ordered Mg0.5Zn1.5Ni in P6/mmm by HISS => bulk modulus B 105 GPa
Ag4OBrI in I4mm by r2SCAN => V/N 21.6 A^3/atom
RbMg4Sb3 in R-3m by PBEsol (remark: without LO-TO splitting) => highest phonon wavenumber at q = 0 (without LO–TO splitting) 303 cm^-1
CdZn3SeTeS2 in Amm2 by HSE06 => maximum zone-centre phonon frequency ω_max of the modelled cell 288.1 cm^-1, formation energy referenced to the Amm2 phases of CdZn3SeTe3 and CdZn3SeS3 7.538 meV per atom
TaAs in I41md, +1% uniaxial strain along [001] by HISS => energy relative to the unstrained structure 1.254 meV per atom, uniaxial stress σ (positive in tension) 2.365 GPa
AgBiO3 in C2/m by HISS => V/N 15.3 A^3/atom [expt.: AgBiO3 (R-3): volume 14.81 Å³/atom (diffraction)]
Ti2NbAl5 in Pmmm by HSE06 => lowest q = 0 optical phonon frequency ν_opt (minus sign if imaginary) 164.5 cm^-1
Ti4In3 in P6/mmm by SevenNet-0 (machine-learned potential) (remark: without LO-TO splitting) => highest phonon wavenumber at q = 0 (without LO–TO splitting) 321 cm^-1
CdTiTa in P4/nmm by WC => DOS within ~0.2 eV of E_F 0.777 states/eV per atom
LaAuGa6 in P4/mmm by PBEsol => DOS within ~0.2 eV of E_F 0.271 states/eV per atom, shear modulus (VRH average) 39.76 GPa, Hill Young's modulus E_H 103.1 GPa, C11 123.1 GPa, C12 61.31 GPa, C13 62.18 GPa
K2CrH5 in P4/mmm by HSE06 (remark: doubtful: it includes the strain energy of another functional's geometry) => formation energy -0.24 eV/atom
SrPt3Al2 in P6/mmm by WC => DOS within ~0.2 eV of E_F 0.280 states/eV per atom